First-principles data

TiMo3N2 [Imm2] (+1% biaxial strain in the (001) plane) was studied in PET-MAD-S 1.6 (machine-learned potential), where its cell volume per atom equals 12.0 Å^3/atom.
Within optB86b-vdW, intermetallic Sc2Nb2AuAg [P1] (Cm order) is found to have a density of states within about 0.4 eV of the Fermi energy of 0.803 states/eV per atom.
In3GaP4 [Cm] (+1% uniaxial strain along [001], other dimensions held) was studied in r²SCAN, where its strain-induced change in total energy equals 0.915 meV per atom and its uniaxial stress (+ tensile, − compressive) equals 1.253 GPa.
Within LDA, CoIr2 [P-3m1] (+3% biaxial strain in the (0001) plane, other dimensions held) is found to have a net magnetic moment μ of 0.49 μ_B/atom.
Sr2YSbO6 [Fm-3m] was studied in GLLB-SC, where its average electron effective mass equals 0.43 m_e.
In the lab, BN (hexagonal, P63/mmc) shows a band gap of 6.4 eV (approximate). BN [Fmm2] was studied in r²SCAN, where its calculated E_g equals 3.90 eV.
Within r²SCAN, the hafnium nickel silicide HfNiSi2 [P4/mmm] is found to have a cell volume per atom of 14.0 Å^3/atom.
Within rVV10, the vanadium hafnium sulfide VHfS4 [C2/m] is found to have an average distance from the Hf site to its 6 nearest neighbors of 2.537 Å.
Within GGA-PBEsol, Li2RhIn [F-43m] is found to have a density of states within about 0.2 eV of the Fermi energy of 0.354 states/eV per atom, a Fermi velocity averaged over the Fermi surface of 7.599 10⁵ m/s, a direction-averaged ω_p of 6.117 eV and a product of resistivity and electron mean free path, averaged over directions of 10.56 10⁻¹⁶ Ω m².
Within SevenNet-0 (machine-learned potential), the barium hafnium oxide BaHfO2 [R3m] is found to have a second-order elastic constant C44 of 23.40 GPa, a ν_H of 0.377, a longitudinal sound velocity v_l (polycrystalline) of 3.898 km/s, a transverse acoustic velocity v_T in polycrystalline form of 1.732 km/s and a θ_D from elastic constants of 212.6 K.
Within r²SCAN, the scandium niobium oxide ScNbO4 [Cmmm] (+2.4% shear strain between [100] and [001]) is found to have an average electron effective mass of 0.87 m_e.
Measurements on unstrained AlAs (F-43m) find a band gap of 2.16 eV. wurtzite AlAs [P63mc] (-2% biaxial strain in the (10-10) plane) was studied in PBE0, where its calculated E_g equals 2.81 eV.